Calculated properties

Experiment gives CeN (Fm-3m) a = 5.02 Å (NaCl type). rock-salt cerium nitride was studied in DFT-PBE, where its lattice constant a equals 5.057 Å. In the lab, YB4 (P4/mbm) shows a = 7.098, c = 4.018 Å (UB4 type, 298 K). Within r2SCAN+D4, YB4 (space group P4/mbm) is found to have a lattice constant a of 7.083 Å and a lattice constant c of 4.004 Å. As measured, V (Im-3m) has a = 3.04 Å (bcc). Within RPBE, body-centered cubic vanadium is found to have a lattice constant a of 3.020 Å. In experiments on LiNiPO4 (Pnma), a = 10.03, b = 5.847, c = 4.677 Å (olivine, orthorhombic, single crystal, 300 K, Pnma setting, neutron diffraction, on the paper's own axes). olivine lithium nickel phosphate was studied in optB88-vdW, where its lattice constant a equals 10.045 Å, its lattice constant b equals 5.872 Å and its lattice constant c equals 4.696 Å. When Al3Pt2 (P-3m1) is measured, a = 4.207, c = 5.173 Å (Ni2Al3 type, powder XRD with LaB6 standard). trigonal Al3Pt2 (space group P-3m1) was studied in DFT-PBE, where its lattice constant a equals 4.237 Å and its lattice constant c equals 5.238 Å. Experiment gives Co2MnSn (Fm-3m) a = 5.987 Å (polycrystal, X-ray diffraction). full-Heusler Co2MnSn was studied in r2SCAN+D3, where its lattice constant a equals 5.922 Å. As measured, Y5Sn3 (P63/mcm) has a = 8.902, c = 6.536 Å (hexagonal, hP16). Y5Sn3 (space group P63/mcm) was studied in optB86b-vdW, where its lattice constant a equals 8.904 Å and its lattice constant c equals 6.516 Å. Experimentally, YVO4 (I41/amd) has a = 7.107, c = 6.303 Å (295 K, powder XRD). tetragonal yttrium orthovanadate (YVO4) (space group I41/amd) was studied in rev-vdW-DF2, where its lattice constant a equals 7.141 Å and its lattice constant c equals 6.293 Å. In the lab, Pb5(PO4)3Cl (P63/m) shows a = 9.97, c = 7.32 Å (apatite). pyromorphite (lead chlorophosphate) was studied in RPBE, where its lattice constant a equals 10.432 Å and its lattice constant c equals 7.522 Å. In experiments on CrB (Cmcm), a = 2.969, b = 7.858, c = 2.932 Å (diffraction, on the paper's own axes). Within revPBE, orthorhombic chromium monoboride is found to have a lattice constant a of 2.939 Å, a lattice constant b of 7.868 Å and a lattice constant c of 2.926 Å. In experiments on HoIr (Pm-3m), a = 3.383 Å (diffraction). cubic HoIr (space group Pm-3m) was studied in r2SCANh, where its lattice constant a equals 3.382 Å. Experiment gives Cu3SbSe3 (Pnma) a = 7.987, b = 10.614, c = 6.837 Å (diffraction, on the paper's own axes). Within vdW-DF3-opt2, orthorhombic Cu3SbSe3 (space group Pnma) is found to have a lattice constant a of 7.918 Å, a lattice constant b of 10.440 Å and a lattice constant c of 6.947 Å. triclinic KSbSe2 (space group P-1) was studied in HSE06+D3, where its lattice constant a equals 6.286 Å, its lattice constant b equals 6.295 Å, its lattice constant c equals 12.227 Å, its cell angle α equals 99.65 degrees, its cell angle β equals 99.00 degrees and its cell angle γ equals 103.14 degrees. In the lab, Rh (Fm-3m) shows a = 3.804 Å (fcc). fcc rhodium metal was studied in MS2, where its lattice constant a equals 3.784 Å. Experiment gives AgRb2S4V (Fddd) a = 5.82, b = 13.359, c = 23.184 Å (diffraction, on the paper's own axes). Within rev-vdW-DF2, orthorhombic AgRb2S4V (space group Fddd) is found to have a lattice constant a of 5.778 Å, a lattice constant b of 13.275 Å and a lattice constant c of 22.938 Å. As measured, BeSO4 (I-4) has a = 4.493, c = 6.894 Å (tetragonal). BeSO4 (space group I-4) was studied in DFT-PBEsol, where its lattice constant a equals 4.536 Å and its lattice constant c equals 6.926 Å. Experiment gives Al2O3 (R-3c) a = 4.759, c = 12.991 Å (diffraction). α-Al2O3 (space group R-3c) was studied in rVV10, where its lattice constant a equals 4.825 Å and its lattice constant c equals 13.147 Å. In the lab, CuInSe2 (I-42d) shows a = 5.784 Å (tetragonal). Within revPBE+D3, chalcopyrite copper indium diselenide (space group I-42d) is found to have a lattice constant a of 5.764 Å and a lattice constant c of 11.597 Å. In the lab, FeTe2 (Pnnm) shows a = 5.29, b = 6.27, c = 3.86 Å (on the paper's own axes). Within r2SCANh, marcasite iron ditelluride (space group Pnnm) is found to have a lattice constant a of 5.235 Å, a lattice constant b of 6.253 Å and a lattice constant c of 3.884 Å. In the lab, PtS2 (P-3m1) shows a = 3.55, c = 5.03 Å (CdI2 type (C6)). Within SCAN, 1T-platinum disulfide is found to have a lattice constant a of 3.529 Å and a lattice constant c of 5.549 Å. Measurements on CsErSe3Zn (Cmcm) find a = 4.117, b = 15.816, c = 10.857 Å (153 K, diffraction, on the paper's own axes). Within vdW-DF-cx, orthorhombic CsErSe3Zn (space group Cmcm) is found to have a lattice constant a of 4.083 Å, a lattice constant b of 15.749 Å and a lattice constant c of 10.752 Å. As measured, Ca3LiO6Os (R-3c) has a = 9.274, c = 10.78 Å (290 K, diffraction). rhombohedral Ca3LiO6Os (space group R-3c) was studied in vdW-DF3-opt2, where its lattice constant a equals 9.222 Å and its lattice constant c equals 10.727 Å. Within rev-vdW-DF2, jadarite (B3HLiNaO8Si) is found to have a lattice constant a of 6.755 Å, a lattice constant b of 13.877 Å, a lattice constant c of 7.683 Å and a cell angle β of 124.11 degrees. Experiment gives Nb4AlC3 (P63/mmc) a = 3.13, c = 24.12 Å. Within rev-vdW-DF2, Nb4AlC3 (space group P63/mmc) is found to have a lattice constant a of 3.138 Å and a lattice constant c of 24.241 Å.